Simulation summary

formula, symmetry, method, remark, formation energy per atom [eV atom⁻¹], observed
BiSb, R3m, r2SCAN, -, -0.01, -
InAl₃SbAs₃, R3m, optB88-vdW, doubtful: it includes the strain energy of another functional's geometry, -0.41, -
TaIr3O8, Cmmm, PBEsol, doubtful: it includes the strain energy of another functional's geometry, -1.37, -
Sr₂TiNbO₆, P4/mmm, r²SCAN+rVV10, doubtful: it includes the strain energy of another functional's geometry, -3.32, -
HfTiO4, C2/m, SevenNet-0+D3(BJ) (machine-learned potential), -, -3.32, "HfTiO4 (orthorhombic alpha-PbO2 type, disordered, Pbcn): formation enthalpy -2034 kJ/mol (powder, 298 K, oxide-melt solution calorimetry with tabulated oxide enthalpies)"
Mn2NF, R-3m, r2SCAN, not the ground state; doubtful, -1.09, -
TaMoS₂Te₂, P3m1, LDA, doubtful: it includes the strain energy of another functional's geometry, -0.65, -
MnPTe₃, C2/m, RPBE, doubtful: it includes the strain energy of another functional's geometry, 0.00, -
MgFe₃Hg₃O₈, C2/m, PBE+U, -, -1.21, -
TiMn₃O₆, R3, r2SCAN, doubtful: it includes the strain energy of another functional's geometry, -2.45, -
TaNbN2, Pmma, PBE, -, -1.11, -
HfTaW₂Mo₂, Imm2, PBEsol, -, -0.06, -